Calculated properties

| crystal | space group | system | theory | remark | result | measured |
|---|---|---|---|---|---|---|
| TiGeO4 | Cmmm, No. 65 | (010) biaxial strain, ε∥ = +1%, ε⊥ = 0 | GW (G0W0@PBE) | - | calculated electronic band gap 2.78 eV | - |
| PtFe intermetallic | R-3m, No. 166 | -3% biaxial strain parallel to (0001) | optB86b-vdW | not the ground state | density of states within about 0.4 eV of the Fermi energy 1.222 states/eV per atom; maximum local spin moment 2.228 Bohr magnetons | unstrained PtFe (P4/mmm): ordered moment 2.8 μB (for Fe) |
| Ga3Al2As4P | R3m | - | PBE | - | mean atomic volume 23.0 Å3/atom | - |
| KLaSn2O6 | P4/mmm | - | LDA | - | crystal density 6.508 g cm⁻³; mean nearest-neighbour (NN) spacing 2.166 Å; cell length a 4.011 Å; lattice parameter c 8.111 Å; average nearest-neighbor distance at the 2-coordinate K site 2.836 Å | - |
| aluminum scandium nitride AlSc2N3 | P-3m1, No. 164 | - | PBE0 | - | calculated electronic band gap 2.19 eV | - |
| rock-salt sodium bromide | - | +1.5% biaxial strain parallel to (001) | GW (G0W0@PBE) | - | calculated electronic band gap 6.48 eV | unstrained NaBr (Fm-3m): band gap 7.1 eV |
| BiCu4As3S4 | Pm, No. 6 | - | PBEsol | - | E_form -0.16 eV atom⁻¹ | - |
| barium cadmium silicide BaCdSi2 | Amm2, No. 38 | - | PBEsol | - | calculated electronic band gap 0.00 eV | - |
| W2Mo5CrN8 | Pm | -2% uniaxial strain along [010] | PBEsol | - | density of states within about 0.4 eV of the Fermi energy 0.430 states/eV per atom; strain energy 7.091 meV per atom; uniaxial stress (tension positive) -12.00 GPa | - |
| FeSe (iron selenide) | - | 2D form, biaxial in-plane strain ε = -1% | PBEsol | doubtful | density of states within about 0.2 eV of the Fermi energy 0.705 states/eV per atom; strain energy 2.022 meV per atom; avg. in-plane σ2D (tension > 0) -0.980 N/m | - |
| cesium potassium magnesium selenide CsKMgSe2 | P-4m2, No. 115 | - | MACE-MPA-0 (machine-learned potential) | - | E_form -0.83 eV atom⁻¹ | - |
| α-cesium chloride | - | - | PBEsol | - | crystal density 4.177 g cm⁻³; mean nearest-neighbour (NN) spacing 3.516 Å; cell length a 4.060 Å; min. NN distance for Cs 3.516 Å | density 3.99 g/cm³ (CsCl type, 293 K, X-ray density), a = 4.11 Å (CsCl type, 298 K) |